tetragonal GaBiLa2Br3 [P4/mmm, no. 123]
functional: PBE
volume per atom: 34.6 A^3/atom

hexagonal AuMg3 [P6_3/mmc, no. 194]
functional: EAM (force field)
volume per atom: 22.7 A^3/atom
measured: volume 19.72 Å³/atom (diffraction)

tetragonal AlKF4 [I-4m2, no. 119]
functional: PBEsol
volume per atom: 15.5 A^3/atom
measured: AlKF4 (P4/mbm): volume 13.05 Å³/atom (diffraction)

orthorhombic ordered Ge0.8Sn0.2 [Imm2, no. 44]
functional: PET-MAD-S 1.6 (machine-learned potential)
volume per atom: 25.4 A^3/atom

MgCdF4 [P4/mmm]
functional: PBEsol
volume per atom: 11.6 A^3/atom

orthorhombic WGeSi [Cmmm, no. 65]
functional: PET-MAD-S 1.6 (machine-learned potential)
volume per atom: 14.2 A^3/atom

tetragonal Zn6K2O7 [P4_2/mnm, no. 136]
functional: PBEsol+D3
volume per atom: 12.8 A^3/atom
measured: Zn6K2O7 (P42nm): volume 13.20 Å³/atom (diffraction)

triclinic PbSn3Ge4Si4 [P1, no. 1]
functional: PET-MAD-S 1.6 (machine-learned potential)
volume per atom: 25.8 A^3/atom

orthorhombic ordered Ba0.5Sr0.5Zr0.5Ti0.5O3 [Pmmm, no. 47]
functional: r²SCAN
volume per atom: 13.5 A^3/atom

Ta3NbC3 [Cm]
functional: r²SCAN
volume per atom: 12.4 A^3/atom

orthorhombic Al4Ni3Pt [Cmmm, no. 65]
functional: MACE-MPA-0 (machine-learned potential)
volume per atom: 12.7 A^3/atom

TiNiGe2 [Pmn21]
functional: PBEsol
volume per atom: 14.3 A^3/atom

wurtzite MgTe
functional: PET-OMAD-S+D3(BJ) (machine-learned potential)
volume per atom: 32.0 A^3/atom
measured: volume 33.00 Å³/atom (diffraction)

CuZn2InSe4 [Fmm2]
functional: PBEsol
volume per atom: 23.2 A^3/atom

cubic BiNb6Sb [Pm-3, no. 200]
functional: rSCAN
volume per atom: 19.0 A^3/atom

orthorhombic ordered InP0.75As0.25 [Amm2, no. 38]
functional: PET-MAD-S 1.6 (machine-learned potential)
volume per atom: 26.4 A^3/atom